Calculated properties

tetragonal hafnium tantalum niobium nitride HfTaNbN$_3$ (I4mm) / PET-MAD-S 1.6 (machine-learned potential) / enthalpy of formation -1.41 eV/atom
tetragonal intermetallic NbCu$_2$Ir (P4/mmm) / r2SCAN / enthalpy of formation -0.05 eV/atom
tetragonal Al$_3$As$_2$P (I$\bar{4}$m2) / PBE / enthalpy of formation -0.53 eV/atom
tetragonal intermetallic NbMo$_2$ (I4/mmm) / r2SCAN / enthalpy of formation -0.12 eV/atom
tetragonal intermetallic NiAgCu$_2$ (P4/mmm) / AM05 / enthalpy of formation 0.17 eV/atom
trigonal lead silver sulfide PbAg$_2$S$_2$ (P$\bar{3}$m1) / vdW-DF-C09 / enthalpy of formation -0.37 eV/atom
tetragonal intermetallic W$_2$Al$_3$ (I4/mmm) / PET-MAD-S 1.6 (machine-learned potential) / enthalpy of formation 0.06 eV/atom
gamma-AlTi (P4/mmm) / PBE / enthalpy of formation -0.41 eV/atom [measured: formation enthalpy = -72.7 kJ/mol]
rhombohedral Al$_4$AsN$_3$ (R3m) / PET-MAD-S 1.6 (machine-learned potential) / enthalpy of formation -1.06 eV/atom
hexagonal CN$_2$Nb$_2$Ta (P$\bar{6}$m2) / PBEsol / enthalpy of formation -0.99 eV/atom
Ti3Ru2Al (P4/mmm) / vdW-DF-C09 (remark: doubtful: it includes the strain energy of another functional's geometry) / enthalpy of formation -0.61 eV/atom
trigonal tantalum molybdenum carbide TaMoC$_2$ (P$\bar{3}$m1) / PBEsol / enthalpy of formation -0.13 eV/atom